Simulation summary

LDA gives tetragonal CsBiO2 in P4mm, no. 99 a theoretical bandgap of 1.0 eV.
PBE0@PBE gives tetragonal ordered Hf0.25Zr0.75Se2 in P-4m2, no. 115 (at 1.5 GPa) (remark: doubtful: the step to a band edge, which was taken from another method's bands, may not hold here) a theoretical bandgap of 1.7 eV.
PBE gives tetragonal La2YAl3O9 in P4/mmm, no. 123 a theoretical bandgap of 3.2 eV.
PBE predicts that monoclinic In3Cu5O4 in C2, no. 5 (+1.5% biaxial strain in the (100) plane) (remark: doubtful: the gap is so narrow that the bands may be crossed or inverted) has a theoretical bandgap of 0.1 eV.
HSE06 gives tetragonal SnS in P4/nmm, no. 129 a theoretical bandgap of 0.6 eV. In experiments on SnS (Pnma), the band gap is 1.06 eV (single crystal, 300 K, indirect, XPS and IPES).
RPBE gives orthorhombic Fe2CuNi5 in Pmmm, no. 47 a theoretical bandgap of 0.0 eV.
r²SCAN+rVV10 gives C in Fd-3m (at 1.5 GPa) a theoretical bandgap of 4.3 eV. Measurements on C (diamond, Fd-3m) at ambient pressure find a band gap of 5.47 eV (300 K).
PBEsol gives Be in P63/mmc a theoretical bandgap of 0.0 eV. Measurements on it find a band gap of 0 eV (a metal, no gap).
HSE06@PBE gives phenacite-type Ge3N4 (+3% biaxial strain in the (0001) plane) a theoretical bandgap of 2.4 eV.
PBE+U gives rhombohedral Li2VNbO6 in R-3, no. 148 a theoretical bandgap of 1.6 eV.
HSE06@PBE predicts that MgZnO2 in P4/mmm (-0.8% uniaxial strain along [110]) has a theoretical bandgap of 3.3 eV. As measured, MgZnO2 (alloy, P63mc) has a band gap of 4.5 eV (film).
HSE06@PBE predicts that trigonal ZnSiN2 in P3m1, no. 156 (+1.5% biaxial strain in the (0001) plane) has a theoretical bandgap of 2.1 eV.
GW (G₀W₀@LDA) predicts that orthorhombic LiCuO in Cmcm, no. 63 has a theoretical bandgap of 1.8 eV.
r²SCAN+rVV10 gives orthorhombic ordered Sn0.5Si0.5O2 in Cmmm, no. 65 (+1.5% biaxial strain in the (010) plane) a theoretical bandgap of 2.6 eV.
PBEsol predicts that orthorhombic ordered ZrGe0.5Si0.5S4 in Pmmm, no. 47 has a theoretical bandgap of 0.0 eV.
r2SCAN gives orthorhombic ordered Mg0.5Cd0.5S0.25Se0.25Te0.5 in Pmm2, no. 25 (-0.5% biaxial strain in the (001) plane) a theoretical bandgap of 1.6 eV.